Computed values

We ran PBEsol on LiLaTi<sub>2</sub>O<sub>6</sub> (space group R3) and found that its atomic volume is 11 Å³/atom.

When Mo<sub>2</sub>Co<sub>2</sub>Al (space group Immm) is calculated with EAM (force field) (remark: doubtful: the cell is unstable against strain in DFT), the bulk elastic modulus is 191 GPa.

When TiFeGa (space group I4mm) is calculated with PBEsol (remark: without LO-TO splitting), the highest phonon wavenumber at q = 0 (without LO–TO splitting) is 316 1/cm.

When MgF<sub>2</sub> (space group Cmce) is calculated with PBEsol (remark: doubtful), the direction-averaged hole mass m<sub>h</sub> (harmonic mean) is 3.359 m₀.

We ran PBEsol on ordered K<sub>0.4</sub>Na<sub>0.6</sub>Br (space group C2/m) and found that its calculated lowest direct band-gap energy E<sub>dir</sub> is 3.897 eV.

We ran CAM-B3LYP on HfSn<sub>2</sub>S<sub>4</sub>Se<sub>2</sub> (space group Cm) and found that its calculated band gap E<sub>g</sub> is 3.8 eV.

We ran r²SCAN on V<sub>2</sub>NiRh (space group Cmcm) (uniaxial strain ε = +1% along [100]) and found that its density of states within about 0.2 eV of the Fermi energy is 0.991 states/eV per atom, its elastic strain energy is 0.532 meV/atom and its uniaxial stress (tension positive) is 1.196 GPa.

When Zr2Sn (space group I4/mcm) is calculated with PBEsol, the E<sub>form</sub> is -0.5 eV per atom.

We ran optB88-vdW on ordered Zr<sub>0.5</sub>Ti<sub>0.5</sub>GeO<sub>4</sub> (space group I-4) ((001) biaxial strain, ε = -1.2%) (remark: doubtful) and found that its effective mass of electrons is 6.57 m₀.

When Pt<sub>2</sub>Mg<sub>3</sub> (space group P-3m1) is calculated with r2SCAN+SOC, the density of states within about 0.2 eV of the Fermi energy is 0.391 states/eV per atom.

When ordered Cd<sub>0.5</sub>Hg<sub>0.5</sub>S<sub>0.25</sub>Se<sub>0.5</sub>Te<sub>0.25</sub> (space group Amm2) is calculated with OFR2, the calculated band gap E<sub>g</sub> is 0.0 eV.

When Ga3AsSb2 (space group Cm) is calculated with r²SCAN, the atomic volume is 22 Å³/atom.

We ran r2SCAN+D3(BJ) on C<sub>8</sub>H<sub>4</sub>As<sub>2</sub> (space group P2<sub>1</sub>/c) (pressure: 4.5 GPa) (remark: doubtful) and found that its density of states within about 0.4 eV of the Fermi energy is 0.039 states/eV per atom.

When Rb2SiH6 (space group Fm-3m) is calculated with BLYP, the atomic volume is 16 Å³/atom.

When Ga<sub>4</sub>BP<sub>5</sub> (space group I-4m2) is calculated with r²SCAN, the calculated lowest direct band-gap energy E<sub>dir</sub> is 0.901 eV.

We ran r2SCAN+D3(BJ) on TiReSe<sub>2</sub>Te<sub>2</sub> (space group C2/m) and found that its density of states within about 0.4 eV of the Fermi energy is 0.372 states/eV per atom.

We ran SCAN0 on In<sub>2</sub>Al<sub>4</sub>P<sub>3</sub>Sb<sub>3</sub> (space group P3m1) ((0001) biaxial strain, ε = -3%) and found that its calculated band gap E<sub>g</sub> is 0.8 eV.

When SnPb<sub>2</sub>TeO<sub>4</sub>Br<sub>2</sub> (space group Amm2) ((100) biaxial strain, ε = +2.4%) is calculated with LDA, the calculated lowest direct band-gap energy E<sub>dir</sub> is 1.555 eV.

When W2Mo4AlGa (space group P-1) (P-1 order) is calculated with PBEsol, the E<sub>form</sub> is -0.2 eV per atom.

We ran r²SCAN on D019 Ti<sub>3</sub>Al ((11-20) biaxial strain, ε = +0.5%) and found that its atomic volume is 17 Å³/atom. Measurements on unstrained Ti3Al (P63/mmc) find a volume of 16.72 Å³/atom (300 K, diffraction).

When ordered Ta<sub>0.25</sub>Nb<sub>0.75</sub>As<sub>0.25</sub>P<sub>0.75</sub> (space group Cm) (-4.5% biaxial strain in (001), no Poisson relaxation) is calculated with r²SCAN, the density of states within about 0.2 eV of the Fermi energy is 0.113 states/eV per atom, the elastic strain energy is 100.9 meV/atom and the average in-plane normal stress (+ tensile, − compressive) is -24.07 GPa.

When MgTi<sub>3</sub>Ir<sub>2</sub>NiIn<sub>2</sub> (space group Amm2) is calculated with PBEsol (remark: without LO-TO splitting), the highest phonon wavenumber at q = 0 (without LO–TO splitting) is 353 1/cm.

We ran r2SCAN+rVV10 on AlB<sub>2</sub>N<sub>3</sub> (space group C2/m) (pressure: 1 GPa) and found that its a-axis lattice constant is 13.43 Å, its lattice parameter b is 2.657 Å, its lattice parameter c is 8.007 Å, its density is 2.502 g/cm³, its average nearest-neighbour interatomic distance is 1.485 Å and its shortest N–X distance (X in the first shell) is 1.408 Å.

We ran BEEF-vdW on BaZn<sub>2</sub>Bi<sub>2</sub> (space group I4/mmm) (uniaxial strain ε = +1.5% along [110]) and found that its calculated band gap E<sub>g</sub> is 0.0 eV.

When Ta<sub>3</sub>N<sub>5</sub> (space group Cmcm) (uniaxial strain ε = +1.5% along [100]) is calculated with r²SCAN, the a-axis lattice constant is 3.938 Å, the lattice parameter b is 10.21 Å, the lattice parameter c is 10.27 Å, the density is 9.858 g/cm³, the average nearest-neighbour interatomic distance is 2.003 Å and the shortest N–X distance (X in the first shell) is 1.948 Å. In the lab, Ta3N5 (Cmcm) shows a = 3.886, b = 10.212, c = 10.262 Å (diffraction, on the paper's own axes). In the lab, unstrained Ta3N5 (Cmcm) shows a density of 9.85 g/cm³.

We ran WC on YAlB<sub>2</sub>O<sub>6</sub> (space group R-3) (remark: doubtful) and found that its direction-averaged hole mass m<sub>h</sub> (harmonic mean) is 1.357 m₀.

We ran r²SCAN on In5AlN4P2 (space group P3m1) (-2% uniaxial strain along [11-20]) and found that its atomic volume is 18 Å³/atom.

We ran r²SCAN on Rb<sub>3</sub>PoF (space group Pm-3m) and found that its atomic volume is 35 Å³/atom.

We ran PBEsol on ordered Nb<sub>0.375</sub>Ta<sub>0.625</sub> (space group P4/mmm) (remark: doubtful) and found that its R(589 nm) is 46.80 %.

We ran PBEsol on VCu3 (space group Pmmn) and found that its E<sub>form</sub> is 0.1 eV per atom.

We ran MACE-MPA-0 (machine-learned potential) on BaCu<sub>2</sub>O<sub>4</sub> (space group I4<sub>1</sub>/a) and found that its atomic volume is 14 Å³/atom.

When NbS<sub>2</sub> (space group R-3m) (uniaxial strain ε = -1% along [11-20]) is calculated with HSE06+D3(BJ), the density of states within about 0.2 eV of the Fermi energy is 0.452 states/eV per atom, the ⟨v<sub>F</sub>⟩ is 5.653 10⁵ m/s, the elastic strain energy is 1.086 meV/atom and the uniaxial stress (tension positive) is -1.870 GPa.